Q: What does AMSET (r²SCAN's bands fitted to HSE06's, without spin-orbit coupling) give for α-PbO2-type germanium oxide (temperature: 300, bands: hse06, carriers: electrons, doping: 19)?
A: The electron mobility at 300 K (AMSET) is 426 cm² V⁻¹ s⁻¹, the second-best-axis μ_n at 300 K computed with AMSET is 422 cm² V⁻¹ s⁻¹, the relative contribution of polar optical phonons to electron scattering in the pure crystal at 300 K is 88 %, the electron POP scattering rate at 300 K (undoped crystal) is 14.1 per ps, the electron mobility at n = 10¹⁹ cm⁻³ and 300 K (AMSET) is 214 cm² V⁻¹ s⁻¹ and the electron conductivity σ_n at 300 K (10¹⁹ electrons/cm³, AMSET) is 344 S/cm.

Q: What does AMSET (r²SCAN's bands fitted to HSE06's, with spin-orbit coupling) give for boric oxide-II (temperature: 300, bands: hse06, carriers: electrons, doping: 19)?
A: The electron mobility at 300 K (AMSET) is 268 cm² V⁻¹ s⁻¹, the second-best-axis μ_n at 300 K computed with AMSET is 297 cm² V⁻¹ s⁻¹, the relative contribution of polar optical phonons to electron scattering in the pure crystal at 300 K is 29 %, the electron POP scattering rate at 300 K (undoped crystal) is 3.0 per ps, the electron mobility at n = 10¹⁹ cm⁻³ and 300 K (AMSET) is 67 cm² V⁻¹ s⁻¹ and the electron conductivity σ_n at 300 K (10¹⁹ electrons/cm³, AMSET) is 108 S/cm.

Q: What does AMSET without the carriers' screening of phonons (r²SCAN's bands fitted to HSE06's, with spin-orbit coupling) give for AgAlHg₂Te₄ (Pc, no. 7) (temperature: 300, bands: hse06, carriers: electrons, doping: 19)?
A: The electron mobility at 300 K (AMSET) is 591 cm² V⁻¹ s⁻¹, the second-best-axis μ_n at 300 K computed with AMSET is 595 cm² V⁻¹ s⁻¹, the relative contribution of polar optical phonons to electron scattering in the pure crystal at 300 K is 98 %, the electron POP scattering rate at 300 K (undoped crystal) is 33.6 per ps, the electron mobility at n = 10¹⁹ cm⁻³ and 300 K (AMSET) is 362 cm² V⁻¹ s⁻¹ and the electron conductivity σ_n at 300 K (10¹⁹ electrons/cm³, AMSET) is 580 S/cm.

Q: What does AMSET (r²SCAN's bands fitted to HSE06's, with spin-orbit coupling) give for perovskite-type cadmium metagermanate (temperature: 300, bands: hse06, carriers: electrons, doping: 19)?
A: The electron mobility at 300 K (AMSET) is 270 cm² V⁻¹ s⁻¹, the second-best-axis μ_n at 300 K computed with AMSET is 269 cm² V⁻¹ s⁻¹, the relative contribution of polar optical phonons to electron scattering in the pure crystal at 300 K is 95 %, the electron POP scattering rate at 300 K (undoped crystal) is 25.9 per ps, the electron mobility at n = 10¹⁹ cm⁻³ and 300 K (AMSET) is 216 cm² V⁻¹ s⁻¹ and the electron conductivity σ_n at 300 K (10¹⁹ electrons/cm³, AMSET) is 345 S/cm.

Task: estimate the AMSET without the carriers' screening of phonons (r²SCAN's bands fitted to HSE06's, with spin-orbit coupling) result for Cl₅CuTe (P4/n, no. 85) (temperature: 300, bands: hse06, carriers: electrons, doping: 19).
Answer: electron mobility at 300 K (AMSET) 25 cm² V⁻¹ s⁻¹, second-best-axis μ_n at 300 K computed with AMSET 6 cm² V⁻¹ s⁻¹, relative contribution of polar optical phonons to electron scattering in the pure crystal at 300 K 98 %, electron POP scattering rate at 300 K (undoped crystal) 136.2 per ps, electron mobility at n = 10¹⁹ cm⁻³ and 300 K (AMSET) 19 cm² V⁻¹ s⁻¹ and electron conductivity σ_n at 300 K (10¹⁹ electrons/cm³, AMSET) 30 S/cm

Task: estimate the AMSET (r²SCAN's bands fitted to HSE06's, with spin-orbit coupling) result for CdGaInO₆Sn (R3, no. 146) (temperature: 300, bands: hse06, carriers: electrons, doping: 19).
Answer: electron mobility at 300 K (AMSET) 286 cm² V⁻¹ s⁻¹, second-best-axis μ_n at 300 K computed with AMSET 293 cm² V⁻¹ s⁻¹, relative contribution of polar optical phonons to electron scattering in the pure crystal at 300 K 89 %, electron POP scattering rate at 300 K (undoped crystal) 24.8 per ps, electron mobility at n = 10¹⁹ cm⁻³ and 300 K (AMSET) 216 cm² V⁻¹ s⁻¹ and electron conductivity σ_n at 300 K (10¹⁹ electrons/cm³, AMSET) 345 S/cm

Q: What does AMSET without the carriers' screening of phonons (r²SCAN's bands fitted to HSE06's, with spin-orbit coupling) give for Cu9Sc5Se12 (Cm) (temperature: 300, bands: hse06, carriers: electrons, doping: 19)?
A: The electron mobility at 300 K (AMSET) is 35 cm² V⁻¹ s⁻¹, the second-best-axis μ_n at 300 K computed with AMSET is 42 cm² V⁻¹ s⁻¹, the relative contribution of polar optical phonons to electron scattering in the pure crystal at 300 K is 94 %, the electron POP scattering rate at 300 K (undoped crystal) is 59.4 per ps, the electron mobility at n = 10¹⁹ cm⁻³ and 300 K (AMSET) is 26 cm² V⁻¹ s⁻¹ and the electron conductivity σ_n at 300 K (10¹⁹ electrons/cm³, AMSET) is 42 S/cm.

Q: What does AMSET (r²SCAN's bands fitted to HSE06's, with spin-orbit coupling) give for BaMg₂Sb₂ (P3̄m1, no. 164) (temperature: 300, bands: hse06, carriers: electrons, doping: 19)?
A: The electron mobility at 300 K (AMSET) is 79 cm² V⁻¹ s⁻¹, the second-best-axis μ_n at 300 K computed with AMSET is 110 cm² V⁻¹ s⁻¹, the relative contribution of polar optical phonons to electron scattering in the pure crystal at 300 K is 96 %, the electron POP scattering rate at 300 K (undoped crystal) is 62.5 per ps, the electron mobility at n = 10¹⁹ cm⁻³ and 300 K (AMSET) is 122 cm² V⁻¹ s⁻¹ and the electron conductivity σ_n at 300 K (10¹⁹ electrons/cm³, AMSET) is 195 S/cm.

Task: estimate the AMSET without the carriers' screening of phonons (r²SCAN's bands fitted to HSE06's, with spin-orbit coupling) result for La3Cu3Sb4 (I-43d) (temperature: 300, bands: hse06, carriers: electrons, doping: 19).
Answer: electron mobility at 300 K (AMSET) 587 cm² V⁻¹ s⁻¹, second-best-axis μ_n at 300 K computed with AMSET 587 cm² V⁻¹ s⁻¹, relative contribution of polar optical phonons to electron scattering in the pure crystal at 300 K 97 %, electron POP scattering rate at 300 K (undoped crystal) 11.6 per ps, electron mobility at n = 10¹⁹ cm⁻³ and 300 K (AMSET) 405 cm² V⁻¹ s⁻¹ and electron conductivity σ_n at 300 K (10¹⁹ electrons/cm³, AMSET) 649 S/cm

Task: estimate the AMSET without the carriers' screening of phonons (r²SCAN's bands fitted to HSE06's, with spin-orbit coupling) result for Li3Zr4Ni4In3Sn (R3m) (temperature: 300, bands: hse06, carriers: electrons, doping: 19).
Answer: electron mobility at 300 K (AMSET) 101 cm² V⁻¹ s⁻¹, second-best-axis μ_n at 300 K computed with AMSET 102 cm² V⁻¹ s⁻¹, relative contribution of polar optical phonons to electron scattering in the pure crystal at 300 K 98 %, electron POP scattering rate at 300 K (undoped crystal) 20.3 per ps, electron mobility at n = 10¹⁹ cm⁻³ and 300 K (AMSET) 71 cm² V⁻¹ s⁻¹ and electron conductivity σ_n at 300 K (10¹⁹ electrons/cm³, AMSET) 113 S/cm

As measured, InS (Pnnm) has an electron mobility of 50 cm²/(V s) (single crystal, 295 K, Hall mobility, Hall effect).
Q: What does AMSET without the carriers' screening of phonons (r²SCAN's bands fitted to HSE06's, with spin-orbit coupling) give for InS (Pnnm) (temperature: 300, bands: hse06, carriers: electrons, doping: 19)?
A: The electron mobility at 300 K (AMSET) is 83 cm² V⁻¹ s⁻¹, the second-best-axis μ_n at 300 K computed with AMSET is 63 cm² V⁻¹ s⁻¹, the relative contribution of polar optical phonons to electron scattering in the pure crystal at 300 K is 94 %, the electron POP scattering rate at 300 K (undoped crystal) is 54.2 per ps, the electron mobility at n = 10¹⁹ cm⁻³ and 300 K (AMSET) is 54 cm² V⁻¹ s⁻¹ and the electron conductivity σ_n at 300 K (10¹⁹ electrons/cm³, AMSET) is 86 S/cm.

Q: What does AMSET without the carriers' screening of phonons (r²SCAN's bands fitted to HSE06's, with spin-orbit coupling) give for NaInSn3Ge2 (P21212) (temperature: 300, bands: hse06, carriers: electrons, doping: 19)?
A: The electron mobility at 300 K (AMSET) is 1617 cm² V⁻¹ s⁻¹, the second-best-axis μ_n at 300 K computed with AMSET is 1590 cm² V⁻¹ s⁻¹, the relative contribution of polar optical phonons to electron scattering in the pure crystal at 300 K is 93 %, the electron POP scattering rate at 300 K (undoped crystal) is 7.9 per ps, the electron mobility at n = 10¹⁹ cm⁻³ and 300 K (AMSET) is 925 cm² V⁻¹ s⁻¹ and the electron conductivity σ_n at 300 K (10¹⁹ electrons/cm³, AMSET) is 1483 S/cm.

Task: estimate the AMSET without the carriers' screening of phonons (r²SCAN's bands fitted to HSE06's, with spin-orbit coupling) result for Co₄Ge₃Sn₃Te₆ (R3̄, no. 148) (temperature: 300, bands: hse06, carriers: electrons, doping: 19).
Answer: electron mobility at 300 K (AMSET) 39 cm² V⁻¹ s⁻¹, second-best-axis μ_n at 300 K computed with AMSET 39 cm² V⁻¹ s⁻¹, relative contribution of polar optical phonons to electron scattering in the pure crystal at 300 K 87 %, electron POP scattering rate at 300 K (undoped crystal) 28.0 per ps, electron mobility at n = 10¹⁹ cm⁻³ and 300 K (AMSET) 28 cm² V⁻¹ s⁻¹ and electron conductivity σ_n at 300 K (10¹⁹ electrons/cm³, AMSET) 45 S/cm

In the lab, In0.5Al0.5P (alloy, F-43m) shows an electron mobility of 400 cm²/(V s) (1e+17 carriers per cm³, 300 K, n-type, Se-doped).
Q: What does AMSET without the carriers' screening of phonons (r²SCAN's bands fitted to HSE06's, with spin-orbit coupling) give for ordered In₀.₅Al₀.₅P (I4̄2d, no. 122) (temperature: 300, bands: hse06, carriers: electrons, doping: 19)?
A: The electron mobility at 300 K (AMSET) is 288 cm² V⁻¹ s⁻¹, the second-best-axis μ_n at 300 K computed with AMSET is 380 cm² V⁻¹ s⁻¹, the relative contribution of polar optical phonons to electron scattering in the pure crystal at 300 K is 88 %, the electron POP scattering rate at 300 K (undoped crystal) is 15.1 per ps, the electron mobility at n = 10¹⁹ cm⁻³ and 300 K (AMSET) is 108 cm² V⁻¹ s⁻¹ and the electron conductivity σ_n at 300 K (10¹⁹ electrons/cm³, AMSET) is 173 S/cm.

Task: estimate the AMSET in r²SCAN with spin-orbit coupling result for calcium gallate (Fd3̄m, no. 227) (temperature: 300, carriers: electrons, doping: 19).
Answer: electron mobility at 300 K (AMSET) 198 cm² V⁻¹ s⁻¹, AMSET thermopower at n = 10¹⁹ cm⁻³ and T = 300 K -131 μV K⁻¹ and n-type PF_max at 300 K calculated with AMSET 3.7 μW/(cm K²)

Experiment gives Mg3Sb2 (P-3m1) an electron mobility of 20 cm²/(V s) (298 K).
Task: estimate the AMSET without the carriers' screening of phonons (r²SCAN's bands fitted to HSE06's, with spin-orbit coupling) result for magnesium antimonide (I4̄2d, no. 122) (temperature: 300, bands: hse06, carriers: electrons, doping: 19).
Answer: electron mobility at 300 K (AMSET) 132 cm² V⁻¹ s⁻¹, second-best-axis μ_n at 300 K computed with AMSET 156 cm² V⁻¹ s⁻¹, relative contribution of polar optical phonons to electron scattering in the pure crystal at 300 K 97 %, electron POP scattering rate at 300 K (undoped crystal) 35.7 per ps, electron mobility at n = 10¹⁹ cm⁻³ and 300 K (AMSET) 77 cm² V⁻¹ s⁻¹ and electron conductivity σ_n at 300 K (10¹⁹ electrons/cm³, AMSET) 123 S/cm

Task: estimate the AMSET without the carriers' screening of phonons (r²SCAN's bands fitted to HSE06's, with spin-orbit coupling) result for OsTe2 (Pnnm) (temperature: 300, bands: hse06, carriers: electrons, doping: 19).
Answer: electron mobility at 300 K (AMSET) 179 cm² V⁻¹ s⁻¹, second-best-axis μ_n at 300 K computed with AMSET 199 cm² V⁻¹ s⁻¹, relative contribution of polar optical phonons to electron scattering in the pure crystal at 300 K 98 %, electron POP scattering rate at 300 K (undoped crystal) 22.1 per ps, electron mobility at n = 10¹⁹ cm⁻³ and 300 K (AMSET) 118 cm² V⁻¹ s⁻¹ and electron conductivity σ_n at 300 K (10¹⁹ electrons/cm³, AMSET) 188 S/cm

Task: estimate the AMSET without the carriers' screening of phonons (r²SCAN's bands fitted to HSE06's, with spin-orbit coupling) result for Sb₂SrZn₂ (Pnma, no. 62) (temperature: 300, bands: hse06, carriers: electrons, doping: 19).
Answer: electron mobility at 300 K (AMSET) 152 cm² V⁻¹ s⁻¹, second-best-axis μ_n at 300 K computed with AMSET 78 cm² V⁻¹ s⁻¹, relative contribution of polar optical phonons to electron scattering in the pure crystal at 300 K 88 %, electron POP scattering rate at 300 K (undoped crystal) 39.4 per ps, electron mobility at n = 10¹⁹ cm⁻³ and 300 K (AMSET) 133 cm² V⁻¹ s⁻¹ and electron conductivity σ_n at 300 K (10¹⁹ electrons/cm³, AMSET) 213 S/cm

Q: What does AMSET without the carriers' screening of phonons (r²SCAN's bands fitted to HSE06's, with spin-orbit coupling) give for HgTe6 (C2) (temperature: 300, bands: hse06, carriers: electrons, doping: 19)?
A: The electron mobility at 300 K (AMSET) is 109 cm² V⁻¹ s⁻¹, the second-best-axis μ_n at 300 K computed with AMSET is 116 cm² V⁻¹ s⁻¹, the relative contribution of polar optical phonons to electron scattering in the pure crystal at 300 K is 82 %, the electron POP scattering rate at 300 K (undoped crystal) is 31.5 per ps, the electron mobility at n = 10¹⁹ cm⁻³ and 300 K (AMSET) is 97 cm² V⁻¹ s⁻¹ and the electron conductivity σ_n at 300 K (10¹⁹ electrons/cm³, AMSET) is 155 S/cm.

Task: estimate the AMSET in r²SCAN with spin-orbit coupling result for CaN₂Sn (R3̄m, no. 166) (temperature: 300, carriers: electrons, doping: 19).
Answer: electron mobility at 300 K (AMSET) 713 cm² V⁻¹ s⁻¹, AMSET thermopower at n = 10¹⁹ cm⁻³ and T = 300 K -92 μV K⁻¹ and n-type PF_max at 300 K calculated with AMSET 5.7 μW/(cm K²)

Q: What does AMSET without the carriers' screening of phonons (r²SCAN's bands fitted to HSE06's, with spin-orbit coupling) give for InSSeTl (R3m, no. 160) (temperature: 300, bands: hse06, carriers: electrons, doping: 19)?
A: The electron mobility at 300 K (AMSET) is 108 cm² V⁻¹ s⁻¹, the second-best-axis μ_n at 300 K computed with AMSET is 90 cm² V⁻¹ s⁻¹, the relative contribution of polar optical phonons to electron scattering in the pure crystal at 300 K is 99 %, the electron POP scattering rate at 300 K (undoped crystal) is 72.8 per ps, the electron mobility at n = 10¹⁹ cm⁻³ and 300 K (AMSET) is 93 cm² V⁻¹ s⁻¹ and the electron conductivity σ_n at 300 K (10¹⁹ electrons/cm³, AMSET) is 148 S/cm.

Task: estimate the AMSET without the carriers' screening of phonons (r²SCAN's bands fitted to HSE06's, with spin-orbit coupling) result for MgSb₂Se₂Te₂ (R3̄m, no. 166) (temperature: 300, bands: hse06, carriers: electrons, doping: 19).
Answer: electron mobility at 300 K (AMSET) 379 cm² V⁻¹ s⁻¹, second-best-axis μ_n at 300 K computed with AMSET 502 cm² V⁻¹ s⁻¹, relative contribution of polar optical phonons to electron scattering in the pure crystal at 300 K 98 %, electron POP scattering rate at 300 K (undoped crystal) 33.3 per ps, electron mobility at n = 10¹⁹ cm⁻³ and 300 K (AMSET) 215 cm² V⁻¹ s⁻¹ and electron conductivity σ_n at 300 K (10¹⁹ electrons/cm³, AMSET) 344 S/cm

Q: What does AMSET without the carriers' screening of phonons (r²SCAN's bands fitted to HSE06's, with spin-orbit coupling) give for MgSb₂Te₄ (R3̄m, no. 166)?
A: The electron mobility at 300 K (AMSET) is 537 cm² V⁻¹ s⁻¹, the n-type PF_max at 300 K calculated with AMSET is 3.9 μW/(cm K²), the AMSET thermopower at n = 10¹⁹ cm⁻³ and T = 300 K is -93 μV K⁻¹, the peak n-type ZT at 300 K with an assumed lattice thermal conductivity is 0.11, the second-best-axis μ_n at 300 K computed with AMSET is 738 cm² V⁻¹ s⁻¹ and the electron POP scattering rate at 300 K (undoped crystal) is 27.4 per ps.

Q: What does AMSET without the carriers' screening of phonons (r²SCAN's bands fitted to HSE06's, with spin-orbit coupling) give for AuSbSr₂ (Fm3̄m, no. 225) (temperature: 300, bands: hse06, carriers: electrons, doping: 19)?
A: The electron mobility at 300 K (AMSET) is 395 cm² V⁻¹ s⁻¹, the second-best-axis μ_n at 300 K computed with AMSET is 395 cm² V⁻¹ s⁻¹, the relative contribution of polar optical phonons to electron scattering in the pure crystal at 300 K is 93 %, the electron POP scattering rate at 300 K (undoped crystal) is 20.7 per ps, the electron mobility at n = 10¹⁹ cm⁻³ and 300 K (AMSET) is 285 cm² V⁻¹ s⁻¹ and the electron conductivity σ_n at 300 K (10¹⁹ electrons/cm³, AMSET) is 456 S/cm.

Q: What does AMSET without the carriers' screening of phonons (r²SCAN's bands fitted to HSE06's, with spin-orbit coupling) give for Ba2SiAs4 (I-42d) (temperature: 300, bands: hse06, carriers: electrons, doping: 19)?
A: The electron mobility at 300 K (AMSET) is 22 cm² V⁻¹ s⁻¹, the second-best-axis μ_n at 300 K computed with AMSET is 28 cm² V⁻¹ s⁻¹, the relative contribution of polar optical phonons to electron scattering in the pure crystal at 300 K is 98 %, the electron POP scattering rate at 300 K (undoped crystal) is 111.8 per ps, the electron mobility at n = 10¹⁹ cm⁻³ and 300 K (AMSET) is 19 cm² V⁻¹ s⁻¹ and the electron conductivity σ_n at 300 K (10¹⁹ electrons/cm³, AMSET) is 31 S/cm.

Q: What does AMSET without the carriers' screening of phonons (r²SCAN's bands fitted to HSE06's, with spin-orbit coupling) give for STe₄ (P3₂21, no. 154) (temperature: 300, bands: hse06, carriers: electrons, doping: 19)?
A: The electron mobility at 300 K (AMSET) is 207 cm² V⁻¹ s⁻¹, the second-best-axis μ_n at 300 K computed with AMSET is 172 cm² V⁻¹ s⁻¹, the relative contribution of polar optical phonons to electron scattering in the pure crystal at 300 K is 82 %, the electron POP scattering rate at 300 K (undoped crystal) is 19.3 per ps, the electron mobility at n = 10¹⁹ cm⁻³ and 300 K (AMSET) is 156 cm² V⁻¹ s⁻¹ and the electron conductivity σ_n at 300 K (10¹⁹ electrons/cm³, AMSET) is 250 S/cm.

Task: estimate the AMSET in r²SCAN with spin-orbit coupling result for Hf3Te2Se4 (P31m) (temperature: 300, carriers: electrons, doping: 19).
Answer: electron mobility at 300 K (AMSET) 57 cm² V⁻¹ s⁻¹, AMSET thermopower at n = 10¹⁹ cm⁻³ and T = 300 K -304 μV K⁻¹ and n-type PF_max at 300 K calculated with AMSET 47.8 μW/(cm K²)

Q: What does AMSET (r²SCAN's bands fitted to HSE06's, with spin-orbit coupling) give for GaInO₆SnZn (R3, no. 146) (temperature: 300, bands: hse06, carriers: electrons, doping: 19)?
A: The electron mobility at 300 K (AMSET) is 285 cm² V⁻¹ s⁻¹, the second-best-axis μ_n at 300 K computed with AMSET is 288 cm² V⁻¹ s⁻¹, the relative contribution of polar optical phonons to electron scattering in the pure crystal at 300 K is 95 %, the electron POP scattering rate at 300 K (undoped crystal) is 25.1 per ps, the electron mobility at n = 10¹⁹ cm⁻³ and 300 K (AMSET) is 204 cm² V⁻¹ s⁻¹ and the electron conductivity σ_n at 300 K (10¹⁹ electrons/cm³, AMSET) is 326 S/cm.

Task: estimate the AMSET without the carriers' screening of phonons (r²SCAN's bands fitted to HSE06's, with spin-orbit coupling) result for CaCo₄Sb₁₀Sn₂ (P1, no. 1) (temperature: 300, bands: hse06, carriers: electrons, doping: 19).
Answer: electron mobility at 300 K (AMSET) 187 cm² V⁻¹ s⁻¹, second-best-axis μ_n at 300 K computed with AMSET 164 cm² V⁻¹ s⁻¹, relative contribution of polar optical phonons to electron scattering in the pure crystal at 300 K 96 %, electron POP scattering rate at 300 K (undoped crystal) 18.7 per ps, electron mobility at n = 10¹⁹ cm⁻³ and 300 K (AMSET) 145 cm² V⁻¹ s⁻¹ and electron conductivity σ_n at 300 K (10¹⁹ electrons/cm³, AMSET) 232 S/cm

Experimentally, ZnSb2O6 (P42/mnm) has an electron mobility of 30 cm²/(V s) (single crystal, 5e+17 carriers per cm³, 295 K, Hall mobility, Hall effect and resistivity in a PPMS).
Task: estimate the AMSET (r²SCAN's bands fitted to HSE06's, with spin-orbit coupling) result for zinc antimonate (P4₂/mnm, no. 136).
Answer: electron mobility at 300 K (AMSET) 227 cm² V⁻¹ s⁻¹, n-type PF_max at 300 K calculated with AMSET 3.6 μW/(cm K²), AMSET thermopower at n = 10¹⁹ cm⁻³ and T = 300 K -118 μV K⁻¹, peak n-type ZT at 300 K with an assumed lattice thermal conductivity 0.09, second-best-axis μ_n at 300 K computed with AMSET 210 cm² V⁻¹ s⁻¹ and electron POP scattering rate at 300 K (undoped crystal) 27.5 per ps

Task: estimate the AMSET without the carriers' screening of phonons (r²SCAN's bands fitted to HSE06's, with spin-orbit coupling) result for SnGeTe2 (P21/m).
Answer: electron mobility at 300 K (AMSET) 310 cm² V⁻¹ s⁻¹, n-type PF_max at 300 K calculated with AMSET 19.3 μW/(cm K²), AMSET thermopower at n = 10¹⁹ cm⁻³ and T = 300 K -218 μV K⁻¹, peak n-type ZT at 300 K with an assumed lattice thermal conductivity 0.44, second-best-axis μ_n at 300 K computed with AMSET 55 cm² V⁻¹ s⁻¹ and electron POP scattering rate at 300 K (undoped crystal) 24.7 per ps

Q: What does AMSET without the carriers' screening of phonons (r²SCAN's bands fitted to HSE06's, with spin-orbit coupling) give for caesium bismuthide (Fm3̄m, no. 225) (temperature: 300, bands: hse06, carriers: electrons, doping: 19)?
A: The electron mobility at 300 K (AMSET) is 107 cm² V⁻¹ s⁻¹, the second-best-axis μ_n at 300 K computed with AMSET is 107 cm² V⁻¹ s⁻¹, the relative contribution of polar optical phonons to electron scattering in the pure crystal at 300 K is 99 %, the electron POP scattering rate at 300 K (undoped crystal) is 112.0 per ps, the electron mobility at n = 10¹⁹ cm⁻³ and 300 K (AMSET) is 89 cm² V⁻¹ s⁻¹ and the electron conductivity σ_n at 300 K (10¹⁹ electrons/cm³, AMSET) is 143 S/cm.